First-principles data

DFT-r2SCAN predicts that TaNiB (tantalum nickel boride) (space group Pnma) has a volume of 10.8 Å³ per atom.

DFT-r2SCAN predicts that intermetallic TaNi3 (space group I4/mmm) has a volume of 12.0 Å³ per atom. As measured, TaNi3 (Pmmn) has a volume of 12.22 Å³/atom (diffraction).

r2SCAN+U gives FeKIO6 (space group P312) a formation energy of -1.03 eV per atom.

r2SCAN+rVV10 gives Ac2GeI2 (space group R-3m) a volume of 41.2 Å³ per atom.

DFT-PBE gives ZrFe6Ge6 (zirconium iron germanide) (space group P6/mmm) a density of 7.95 g/cm³, an energy above competing phases of -28 meV/atom, a cohesive energy of 4.74 eV/atom and a states at Fermi level of 0.51 per eV per atom.

DFT-PBE gives gamma-GeSi2N4 a density of 4.88 g/cm³, an energy above competing phases of 81 meV/atom and a cohesive energy of 5.48 eV/atom.

r2SCAN+U predicts that Sr2BiFeO6 (strontium bismuth iron oxide) (space group I4/m) has a largest atomic moment of 3.94 μB, a magnetisation of 0.00 T and a lead of parallel spins over the best other order of -93 meV per magnetic atom.

r2SCAN+U gives Rb2Co2O5 (rubidium cobalt oxide) (space group R-3m) a largest atomic moment of 2.75 μB, a magnetisation of 0.00 T and a lead of parallel spins over the best other order of -464.4 meV per magnetic atom.